First-principles data

MACE-MPA-0 (machine-learned potential) predicts that PbNbO₃ (Pm-3m, #221) has a formation energy of -2.1 eV/atom.
BEEF-vdW predicts that VPt4Ni3Si4 (Pm) (remark: doubtful: it includes the strain energy of another functional's geometry) has a formation energy of -0.6 eV/atom.
DFT (PBEsol) gives ZrVCu2Si4 (P4mm) a formation energy of -0.5 eV/atom.
DFT (PBEsol) gives CdTa2O6 (C2/m) a formation energy of -2.5 eV/atom.
TPSS gives Mn5Ni (P-62m) (remark: doubtful: it includes the strain energy of another functional's geometry) a formation energy of 0.0 eV/atom.
MACE-MPA-0 (machine-learned potential) gives ScAl₂CNO (R-3m, #166) a formation energy of -1.7 eV/atom.
DFT-LDA predicts that Ti₂CrIr₂NiIn₂ (P-4m2, #115) has a formation energy of -0.4 eV/atom.
DFT-LDA predicts that RuF2I2 (Cmmm) (remark: doubtful: it includes the strain energy of another functional's geometry) has a formation energy of -1.2 eV/atom.
DFT (PBEsol) predicts that ordered Cs₀.₇₅Na₀.₂₅NbO₃ (Im-3m, #229) has a formation energy of -2.4 eV/atom.
PET-OMat-S (machine-learned potential) predicts that Fe₂S₃N (Cc, #9) has a formation energy of -0.2 eV/atom.
DFT (PBEsol) predicts that Zr4TiAl3 (Fmmm) has a formation energy of -0.3 eV/atom.
RPA@r²SCAN predicts that V₃GaC₂ (P6₃/mmc, #194) has a formation energy of -0.6 eV/atom.
DFT-LDA gives Hf₂Nb₂C₃ (C2/m, #12) (remark: doubtful: it includes the strain energy of another functional's geometry) a formation energy of -0.9 eV/atom.
HSE06 hybrid DFT gives TiZnCd₂ (P4/mmm, #123) a formation energy of 0.0 eV/atom.
DFT (PBEsol) gives ordered Mn₂FeAl₀.₅Ga₀.₅ (Pmmm, #47) a formation energy of -0.1 eV/atom.
MACE-MPA-0+D3(BJ) (machine-learned potential) gives CdZn2O3 (P3m1) a formation energy of -1.4 eV/atom.
DFT (PBEsol) gives RbAuF₆ (R-3m, #166) (remark: doubtful: two programs disagree under PBEsol) a formation energy of -1.6 eV/atom.
DFT-LDA predicts that MoCo₃ (Pmmn, #59) (remark: doubtful: it includes the strain energy of another functional's geometry) has a formation energy of -0.1 eV/atom. In the lab, MoCo3 (P63/mmc) shows a formation enthalpy of -21.2 kJ/mol (298 K, solid-electrolyte emf data).
rVV10 gives ZnCu7 (Fm-3m) a formation energy of 0.0 eV/atom.
DFT (PBEsol) predicts that Ti₆MoAl₅ (Cmmm, #65) has a formation energy of -0.3 eV/atom.
r2SCAN meta-GGA gives Sr3RuO6 (C2/m) a formation energy of -2.4 eV/atom.
HSE06+D3(BJ) predicts that C₃₄H₂₄Se₂ (C2/c, #15) has a formation energy of 0.1 eV/atom.
HSE06 hybrid DFT gives NaBaPbNbO₆ (F-43m, #216) a formation energy of -2.2 eV/atom.
MACE-MPA-0 (machine-learned potential) gives Ti₅Pt₄Al (P4/mmm, #123) a formation energy of -0.8 eV/atom.